- BaIr2O6 in P-31m: r²SCAN density of states within about 0.2 eV of the Fermi level 0.499 states/eV per atom
- FeB in Pnma, on the lattice of VB: OFR2 density of states within about 0.2 eV of the Fermi level 0.666 states/eV per atom, spin polarisation near the Fermi level -43.39 %, largest spin moment on one atom 2.065 μB; vs experiment: unstrained FeB (Pnma): ordered moment = 1.1 μB (for Fe, 4 K, magnetisation)
- MgRh2Al in P4/mmm: LDA density of states within about 0.2 eV of the Fermi level 0.289 states/eV per atom, mean Fermi velocity 7.481 10⁵ m/s
- BaIr2Si2 in I4/mmm: WC density of states within about 0.2 eV of the Fermi level 0.257 states/eV per atom
- Ti2RuSi2 in Immm, +0.8% biaxial strain in the (001) plane: r²SCAN density of states within about 0.2 eV of the Fermi level 0.644 states/eV per atom, energy relative to the unstrained cell 2.681 meV/atom, mean in-plane stress, positive in tension 3.534 GPa
- Cu2Al5 in C2/m: HISS density of states within about 0.2 eV of the Fermi level 0.272 states/eV per atom
- TiVAl6 in P4/mmm: PBEsol density of states within about 0.2 eV of the Fermi level 0.350 states/eV per atom
- Sr2CdIn3 in Cm: LDA density of states within about 0.2 eV of the Fermi level 0.396 states/eV per atom
- TaTiCN in R3m: r²SCAN density of states within about 0.2 eV of the Fermi level 0.327 states/eV per atom, mean Fermi velocity 6.750 10⁵ m/s, Drude plasma energy (mean over directions) 6.800 eV, Drude plasma energy (in the basal plane) 7.498 eV, Drude plasma energy (along c) 5.126 eV, resistivity times mean free path, ρλ (mean over directions) 8.377 10⁻¹⁶ Ω m²
- W3Rh2Pt in P3m1: mBEEF density of states within about 0.2 eV of the Fermi level 0.882 states/eV per atom
- MgLaCu2Ge2 in P-3m1: PBEsol density of states within about 0.2 eV of the Fermi level 0.384 states/eV per atom, shear modulus (Hill average) 54.98 GPa, Young's modulus (Hill average) 137.5 GPa, elastic constant C11 191.7 GPa, elastic constant C12 60.44 GPa, elastic constant C13 50.25 GPa
- LaCoP in I4_1md, (001) plane strained biaxially by +1.6%: PBEsol+SOC density of states within about 0.2 eV of the Fermi level 1.084 states/eV per atom
- ZrCo2Sb2 in I4/mmm: PBEsol density of states within about 0.2 eV of the Fermi level 0.566 states/eV per atom, spin polarisation near the Fermi level -7.31 %, shear modulus (Hill average) 28.59 GPa, Young's modulus (Hill average) 80.15 GPa, elastic constant C11 162.7 GPa, elastic constant C12 110.9 GPa
- Mo3N in P6322: BEEF-vdW density of states within about 0.2 eV of the Fermi level 0.717 states/eV per atom
- PtPdAgIn in Pmmm: SCAN density of states within about 0.2 eV of the Fermi level 0.220 states/eV per atom, mean Fermi velocity 6.256 10⁵ m/s
- Sc2NiAs in Amm2, -1% biaxial strain in the (001) plane: LDA density of states within about 0.2 eV of the Fermi level 0.680 states/eV per atom, mean Fermi velocity 2.583 10⁵ m/s